LaH3 (Fm-3m): calculated and measured properties

### Debye temperature
| source | value | notes |
|---|---|---|
| DFT (r2SCAN) | 372 K | calculated |
| measured | 241.5 K | cubic, calorimetric |
| measured | 381 K | calorimetric, low-temperature heat capacity |

### Band gap
| source | value | notes |
|---|---|---|
| DFT (LDA) | 0.00 eV | calculated |
| DFT-PBE | 0.00 eV | calculated |
| GW (G₀W₀@HSE06) | 0.82 eV | calculated |
| GW (G₀W₀@r²SCAN) | 0.70 eV | calculated |
| PBEsol+SOC | 0.00 eV | calculated |
| PBE+D3 | 0.00 eV | calculated |
| revPBE | 0.00 eV | calculated |
| PBE+D3(BJ) | 0.00 eV | calculated |
| hybrid DFT (HSE06) | 0.26 eV | calculated |
| DFT (r2SCAN) | 0.15 eV | calculated |
| mBJ | 0.66 eV | calculated |
| LDA (VWN) | 0.00 eV | calculated |
| r²SCAN+rVV10 | 0.10 eV | calculated |
| DFT-PBEsol | 0.00 eV | calculated |
| measured | 1.87 eV | optical gap |

### Bulk modulus
| source | value | notes |
|---|---|---|
| DFT (r2SCAN) | 81 GPa | calculated |
| DFT-PBEsol | 85.71 GPa | calculated |
| measured | 90 GPa | - |